CuTi (#63) was studied in AM05, where its heat of formation equals 0.0 eV/atom. As measured, CuTi (P4/nmm) has a formation enthalpy of -19.2 kJ/mol (powder, high-temperature calorimetry).

cubic perovskite YAlO3 (#221) was studied in SevenNet-l3i5 (machine-learned potential), where its heat of formation equals -3.2 eV/atom. In the lab, YAlO3 (perovskite, Pnma) shows a formation enthalpy of -1813.4 kJ/mol (298 K).

AuAlSSe (#25) was studied in DFT-LDA (remark: doubtful: it includes the strain energy of another functional's geometry), where its heat of formation equals -0.3 eV/atom.

Within SevenNet-0 (machine-learned potential), MgZrO3 (#99) is found to have a heat of formation of -2.7 eV/atom.

Within DFT-LDA, Co2Au (#139) (remark: doubtful: it includes the strain energy of another functional's geometry) is found to have a heat of formation of 0.2 eV/atom.

Mg3ScAg4 (#229) was studied in PET-MAD-S 1.6 (machine-learned potential), where its heat of formation equals -0.2 eV/atom.

zinc blende Si0.5Ge0.5 (#216) was studied in MS2, where its heat of formation equals 0.0 eV/atom.

Li3Au5 (#156) was studied in PET-OMat-S (machine-learned potential), where its heat of formation equals -0.2 eV/atom.

L12 CdPt3 was studied in DFT (PBEsol), where its heat of formation equals -0.2 eV/atom.

ordered Sn0.2Si0.8C (#119) was studied in PET-OMat-S (machine-learned potential), where its heat of formation equals 0.0 eV/atom.

K2CuFeBr6 (P4/mmm) was studied in DFT (PBE), where its heat of formation equals -1.0 eV/atom.

B4N3As (Pmm2) was studied in PBE+D4 (remark: doubtful: it includes the strain energy of another functional's geometry), where its heat of formation equals -0.2 eV/atom.

Within PBE+U, Eu4Co3Ga16 (P4/mmm) is found to have a heat of formation of -0.4 eV/atom.

Within DFT (PBEsol), ordered Hf0.5Zr0.5O2 (#5) is found to have a heat of formation of -3.5 eV/atom.

Within MACE-MPA-0 (machine-learned potential), La2YSc3O9 (#123) is found to have a heat of formation of -3.4 eV/atom.

TiNb3C2N2 (#187) was studied in r2SCAN meta-GGA, where its heat of formation equals -1.1 eV/atom.

Within DFT (PBEsol), GdIr3 (#166) is found to have a heat of formation of -0.5 eV/atom.

Mg2Zn4Se3Te3 (P3m1) was studied in DFT (PBEsol), where its heat of formation equals -0.7 eV/atom.

Within DFT (PBEsol), BaSrPbSnO6 (#82) (remark: doubtful: it includes the strain energy of another functional's geometry) is found to have a heat of formation of -2.0 eV/atom.

Within PET-OMAD-S (machine-learned potential), Ga3PAs2 (#25) is found to have a heat of formation of -0.3 eV/atom.

L12 PdCu3 (Pm-3m) (started as Pm-3m) was studied in DFT (PBEsol) (remark: doubtful: it includes the strain energy of another functional's geometry), where its heat of formation equals -0.1 eV/atom.

Within SevenNet-l3i5 (machine-learned potential), CaCdSi2O6 (#15) is found to have a heat of formation of -2.5 eV/atom.

Within MACE-MPA-0 (machine-learned potential), Li2ZnSnS4 (#31) is found to have a heat of formation of -0.9 eV/atom.

Ba2FeNbO6 (#123) was studied in DFT (PBEsol), where its heat of formation equals -2.6 eV/atom.